Compound  Symmetry  System  Theory  Remark  Result  measured
AlPt5  P4/mmm  -  r²SCAN  -  bulk elastic modulus 247 GPa  -
Na2Zn2GeSn  P-6m2  -  GGA-PBEsol  -  bulk elastic modulus 34 GPa  -
Mo4Ru3Al  Pmmm  on the lattice of Ti4Ru3Al  GGA-PBEsol  -  calculated energy gap 0.00 eV  -
GaInMgSe4  R3m  -  HSE  -  calculated energy gap 0.49 eV  -
MnRhCoSi  F-43m  -3% biaxial strain in the (001) plane, other dimensions held  r²SCAN  -  density of states N(E) averaged over approximately E_F ± 0.2 eV 0.220 states/eV per atom; average band velocity magnitude at E_F 7.053 10⁵ m/s; spin polarization ratio near the Fermi energy 99.28 %; highest spin moment of any atom 3.451 μ_B; orbital part of the moment on the most strongly magnetic element 0.016 μ_B; energy relative to the unstrained structure 36.65 meV atom⁻¹  -
Au2PdTa3  P4/mmm  on the lattice of Ta3PdPt2  GGA-PBEsol  -  calculated energy gap 0.00 eV  -
Ag2O3Si  P212121  -  B3LYP  -  calculated energy gap 2.43 eV  -
InAlPSb  R3m  -  PET-OMat-S (machine-learned potential)  -  ΔE_f -0.17 eV per atom  -
Ag2F5OP  Imm2  on the lattice of Ag2AsOF5  HSE  -  average nearest-neighbour interatomic distance 1.761 Å; average nearest-neighbor distance at the 6-coordinate P site 1.646 Å  -
C2CuN3  Cmcm  +2% uniaxial strain along [001]  HSE06+D3  -  cell volume per atom 14.6 Å³ per atom  -
MoReSe4  P-6m2  -  rev-vdW-DF2  -  cell volume per atom 20.3 Å³ per atom  -
AsLiMn  P4/nmm  on the lattice of CrMnAs  GGA-PBEsol  -  density of states N(E) averaged over approximately E_F ± 0.2 eV 0.560 states/eV per atom; spin polarization ratio near the Fermi energy -35.48 %; highest spin moment of any atom 2.740 μ_B; magnetocrystalline anisotropy energy E_MCA (positive favors an easy axis) -0.177 meV atom⁻¹; magnetocrystalline anisotropy constant K (K > 0 for an easy axis) -2.174 MJ/m³; orbital part of the moment on the most strongly magnetic element 0.024 μ_B  unstrained AsLiMn (tetragonal, antiferromagnetic, P4/nmm): ordered moment = 3.72 μB (for Mn, 1.6 K, neutron powder diffraction)
Cd3Hg2Se6Zn  P3m1  -  MACE-MPA-0 (machine-learned potential)  -  C44 11.65 GPa; polycrystalline Poisson's ratio ν (Hill average) 0.351; longitudinal wave velocity of the polycrystalline aggregate 3.135 km/s; polycrystalline transverse sound velocity 1.502 km/s; Debye temperature from elastic constants 162.9 K  -
Ni3Mg  I4/mmm  on the lattice of Pd3Mg  GGA-PBEsol  doubtful: the average over energy may be far from the value at the Fermi level itself, and can even change the other way  density of states N(E) averaged over approximately E_F ± 0.2 eV 1.435 states/eV per atom  -
Mo2NbSe8W  P3m1  -  r2SCAN+D3(BJ)  -  density of states N(E) averaged over approximately E_F ± 0.4 eV 0.221 states/eV per atom; modulus of rigidity (Hill average) 33.79 GPa; isotropic Young's modulus in the Voigt–Reuss–Hill (VRH) scheme 83.16 GPa; C11 180.1 GPa; C12 47.92 GPa; C13 11.14 GPa  -
P4Pt4Zr3  I-42m  -  GGA-PBEsol  -  ΔE_f -0.81 eV per atom  -